Simulation summary

Within r2SCAN+U, Al1 K1 Ni2 O6 [Cmcm] is found to have a bulk modulus K of 75 GPa. Within r2SCAN+rVV10, PbCdBr4 [P2/c] is found to have an enthalpy of formation of -1.0 eV atom⁻¹. Cs3Ti10O10N5 [C2/m] was studied in r2SCAN meta-GGA, where its magnetic moment equals 0.0 μB/atom. Within r2SCAN meta-GGA, Ga2 Mg3 Ru1 [Immm] is found to have a magnetic moment of 0.0 μB/atom. Within r2SCAN+rVV10, Ba5 P3 [Cmcm] is found to have a bulk modulus K of 23 GPa. Ag1 F2 In1 O1 [Pnma] was studied in r2SCAN+rVV10, where its atomic volume equals 14 A^3/atom. Within r2SCAN meta-GGA, a (310) slab of F4 Li2 Zn1 [Fd3̄m] (another cut) is found to have a surface formation energy of 0.7 J m⁻². A (301) slab of La4 O19 Pt6 [I23] was studied in r2SCAN meta-GGA, where its surface formation energy equals 1.6 J m⁻². Al2 Mg1 N4 Si1 [Pc] was studied in r2SCAN+rVV10, where its shear modulus G equals 120 GPa and its elastic modulus (E) equals 300 GPa. Within r2SCAN meta-GGA, a (111̄) slab of Co2 Fe1 Ge4 [C2/m] is found to have a surface formation energy of 1.3 J m⁻². Within r2SCAN+rVV10, a (101̄7) slab of ordered Mg₀.₅Cd₀.₅S [R3̄m] is found to have a surface formation energy of 0.8 J m⁻². HfNI [Pmmn] was studied in optB86b-vdW, where its atomic volume equals 24 A^3/atom. Co2 Cr1 Fe1 [Ama2] was studied in r2SCAN meta-GGA, where its highest magnetic moment on any atom equals 2.88 μB, its saturation magnetization equals 0.55 T and its magnitude of the spin polarization at the Fermi level equals 50 %. Within r2SCAN+rVV10, a (102) slab of Li2 Pb1 S4 Zn1 [I4̄] (remark: a learned potential puts a cut that couldn't be used 0.09 J/m² lower) is found to have an IE (semilocal DFT) of 6.49 eV and a semilocal electron affinity χ = E_vac − EC of 4.99 eV. Cl9 Cu2 H4 Li2 Mg2 P1 [P1] was studied in r2SCAN meta-GGA, where its atomic volume equals 19 A^3/atom. Within r2SCAN meta-GGA, a (118) slab of Ac3 Ge13 Os4 [I4̄m2] is found to have a surface formation energy of 0.9 J m⁻². Ti10Cd2PbB16 [P3m1] was studied in r2SCAN meta-GGA, where its elongation of the crystal's equilibrium form equals 1, its Wulff shape flatness equals 3.04, its relative area of the most exposed facet family in the Wulff construction equals 55 %, its average surface energy of the equilibrium crystal shape equals 1.78 J m⁻², its E_form (5 nm NP) equals -0.739 eV atom⁻¹ and its ECS sphericity equals 0.76. A (011̄5) slab of Al1 Rh4 Sc3 [R3̄m] was studied in r2SCAN meta-GGA, where its surface formation energy equals 2.0 J m⁻². O32 Ti17 [C2/m] was studied in r2SCAN meta-GGA (remark: the magnetic order is undecided), where its highest magnetic moment on any atom equals 0.40 μB, its saturation magnetization equals 0.03 T and its magnitude of the spin polarization at the Fermi level equals 31 %. alpha-hexaboron monoxide was studied in r2SCAN meta-GGA, where its atomic volume equals 7 A^3/atom. When B6O (R-3m) is measured, the volume is 7.34 Å³/atom (diffraction). A (110) slab of Mo2 Re1 Si1 [P4₂/mmc] was studied in RPBE, where its RPBE adsorption energy of N equals -0.47 eV. A (111) slab of B3 C3 Nd1 [Pm3̄n] was studied in r2SCAN meta-GGA, where its surface formation energy equals 0.8 J m⁻². Within r2SCAN meta-GGA, Zr20PbBiSb12N2 [P31m] is found to have a bulk modulus K of 105 GPa. Within r2SCAN meta-GGA, trizirconium tetranitride (Zr₃N₄) [Pnma] is found to have an enthalpy of formation of -1.8 eV atom⁻¹. The (0001) surface of ScHfCu2As3 [R3m] was studied in r2SCAN meta-GGA, where its surface formation energy equals 0.6 J m⁻². Within r2SCAN meta-GGA, Co15Ge2Si3 [Immm] is found to have a highest magnetic moment on any atom of 1.94 μB, a saturation magnetization of 1.14 T, a magnitude of the spin polarization at the Fermi level of 46 % and an energy advantage of parallel spin alignment over the best alternative arrangement of 71 meV per magnetic atom. Within r2SCAN meta-GGA, Cu1 O4 Os1 [Cmmm] is found to have a shear modulus G of 64 GPa and an elastic modulus (E) of 173 GPa. Within r2SCAN meta-GGA, ordered Ga₀.₂₅Al₀.₇₅N [I4̄2m] is found to have a shear modulus G of 127 GPa and an elastic modulus (E) of 316 GPa. Within r2SCAN meta-GGA, a neutral Nb-site vacancy (V_Nb) in B8 Nb7 Ru6 [Pm] is found to have a ΔM_tot per vacancy of -0.16 μB. As1 N3 Zr3 [C2/m] (elements: metals) was studied in r2SCAN meta-GGA (remark: another defect is cheaper), where its formation energy E_f of the most favorable swap defect between two different elements equals 8.09 eV. Within r2SCAN meta-GGA, a (103) slab of Mn1 Si1 Tb1 [P4/nmm] is found to have a surface formation energy of 1.6 J m⁻². Cs2 Sb2 Se3 Te1 [P1̄] was studied in r2SCAN+rVV10, where its magnetic moment equals 0.0 μB/atom.